Calculated properties

According to rev-vdW-DF2, ordered SnS0.25Se0.75 (space group Pm) (+2% strain applied along the [001] axis) has a mean atomic volume of 27.1 Å^3/atom. According to MACE-MPA-0 (machine-learned potential), ordered Ta1.5Nb1.5Si2 (space group Amm2) has a mean atomic volume of 15.4 Å^3/atom. At the vdW-DF-cx level, Mg3Zn4S3Se4 (space group Imm2) (-1.5% (001) biaxial strain) shows a reciprocal of the direction-averaged inverse hole effective mass of 0.440 m₀, an E_strain of 2.142 meV/atom and a ⟨σ_∥⟩ (tension positive) of -0.957 GPa. According to PET-OMat-S (machine-learned potential), ordered ZrSi0.5Ge0.5 (space group Pmmm) has a heat of formation of -0.58 eV per atom. At the PBE+D3(BJ) level, TiReS3Te (space group P3m1) shows a mean atomic volume of 19.7 Å^3/atom. According to DFT-LDA, InAg3Li4S4 (space group P-43m) has a computed band gap of 0.76 eV. According to DFT (r2SCAN), NbWCo4 (space group P-6m2) has a mean atomic volume of 12.1 Å^3/atom. According to PET-OMat-S (machine-learned potential), NaCl-type HgTe (input structure in space group R-3m) has a mean atomic volume of 29.1 Å^3/atom. Experiment gives HgTe (F-43m) a volume of 33.50 Å³/atom (diffraction). According to DFT (PBEsol), BaHfS3 (space group Pm-3m) has a compression modulus of 83 GPa. At the PET-OMat-S+D3(BJ) (machine-learned potential) level, zincblende CdTe (space group F-43m) shows a mean atomic volume of 34.7 Å^3/atom. When it is measured, the volume is 34.01 Å³/atom (diffraction). At the DFT (PBE) level, PdCrO2 (space group R-3m) ([0001]–[1-100] shear strain: +2.4%) (remark: not the ground state) shows an average distance from each atom to its closest neighbor of 1.993 Å, a distance from chromium to the closest atom in its first coordination shell of 1.982 Å and a maximum first-shell Cr–neighbour separation r_max of 1.987 Å. At the DFT (r2SCAN) level, Hg6Se3TeS2 (space group P2) shows a reciprocal of the direction-averaged inverse hole effective mass of 0.858 m₀.